DFT results

Task: estimate the DFT-PBE result for 2H-copper gallium oxide in P6<sub>3</sub>/mmc.
Answer: C<sub>33</sub> 446.2 GPa, C<sub>44</sub> 30.94 GPa, Poisson's ratio ν<sub>H</sub> in the Hill approximation 0.326, isotropic aggregate V<sub>P</sub> 6.150 km s⁻¹, shear sound speed (polycrystalline) 3.122 km s⁻¹ and Debye characteristic temperature from elastic data 463.2 K

Q: What does vdW-DF-cx give for CsRbFCl in P4mm?
A: The C<sub>33</sub> is 26.47 GPa, the C<sub>44</sub> is 3.99 GPa, the Poisson's ratio ν<sub>H</sub> in the Hill approximation is 0.313, the isotropic aggregate V<sub>P</sub> is 2.810 km s⁻¹, the shear sound speed (polycrystalline) is 1.467 km s⁻¹ and the Debye characteristic temperature from elastic data is 151.4 K.

Q: What does DFT-PBEsol give for BaSnTi<sub>2</sub>O<sub>6</sub> in P4/mmm?
A: The C<sub>33</sub> is 321.3 GPa, the C<sub>44</sub> is 90.78 GPa, the Poisson's ratio ν<sub>H</sub> in the Hill approximation is 0.276, the isotropic aggregate V<sub>P</sub> is 7.184 km s⁻¹, the shear sound speed (polycrystalline) is 3.994 km s⁻¹ and the Debye characteristic temperature from elastic data is 575.1 K.

Task: estimate the DFT-PBEsol result for Sr3MgO4 in P4/mmm.
Answer: C<sub>33</sub> 183.5 GPa, C<sub>44</sub> 57.30 GPa, Poisson's ratio ν<sub>H</sub> in the Hill approximation 0.236, isotropic aggregate V<sub>P</sub> 6.106 km s⁻¹, shear sound speed (polycrystalline) 3.588 km s⁻¹ and Debye characteristic temperature from elastic data 476.4 K

Task: estimate the DFT-PBE result for rutile germanium dioxide.
Answer: C<sub>33</sub> 495.3 GPa, C<sub>44</sub> 130.1 GPa, Poisson's ratio ν<sub>H</sub> in the Hill approximation 0.248, isotropic aggregate V<sub>P</sub> 7.839 km s⁻¹, shear sound speed (polycrystalline) 4.537 km s⁻¹ and Debye characteristic temperature from elastic data 701.7 K
When GeO2 (P42/mnm) is measured, the C33 is 599.4 GPa (rutile structure, 298 K), the C44 is 161.5 GPa (single crystal, ultrasonics), the Poisson's ratio is 0.256 (rutile, 293 K, Hill average of single-crystal elastic constants, ultrasonic pulse), the longitudinal speed of sound is 8.56 km/s (rutile, 298 K), the transverse speed of sound is 4.9 km/s (rutile, 298 K) and the Debye temperature is 870 K (tetragonal).

Task: estimate the DFT-PBE result for Sr<sub>2</sub>TiSnO<sub>6</sub> in P4/mmm.
Answer: C<sub>33</sub> 295.2 GPa, C<sub>44</sub> 91.30 GPa, Poisson's ratio ν<sub>H</sub> in the Hill approximation 0.244, isotropic aggregate V<sub>P</sub> 7.132 km s⁻¹, shear sound speed (polycrystalline) 4.151 km s⁻¹ and Debye characteristic temperature from elastic data 581.9 K

Q: What does DFT-PBEsol give for CaZrO<sub>2</sub>Se in P4/mmm?
A: The C<sub>33</sub> is 157.5 GPa, the C<sub>44</sub> is 27.86 GPa, the Poisson's ratio ν<sub>H</sub> in the Hill approximation is 0.272, the isotropic aggregate V<sub>P</sub> is 6.505 km s⁻¹, the shear sound speed (polycrystalline) is 3.643 km s⁻¹ and the Debye characteristic temperature from elastic data is 460.2 K.

Q: What does rVV10 give for TiN (titanium nitride)?
A: The C<sub>33</sub> is 557.9 GPa, the C<sub>44</sub> is 159.2 GPa, the Poisson's ratio ν<sub>H</sub> in the Hill approximation is 0.226, the isotropic aggregate V<sub>P</sub> is 9.834 km s⁻¹, the shear sound speed (polycrystalline) is 5.848 km s⁻¹ and the Debye characteristic temperature from elastic data is 901.9 K.
Experiment gives TiN (Fm-3m) a C44 of 163 GPa (cubic), a Poisson's ratio of 0.19 (polycrystal, 298 K), a longitudinal speed of sound of 9.4 km/s (Brillouin scattering), a transverse speed of sound of 5.72 km/s (Brillouin scattering) and a Debye temperature of 636 K (B1, calorimetric, computed per mole of metal atoms only, low-temperature specific heat).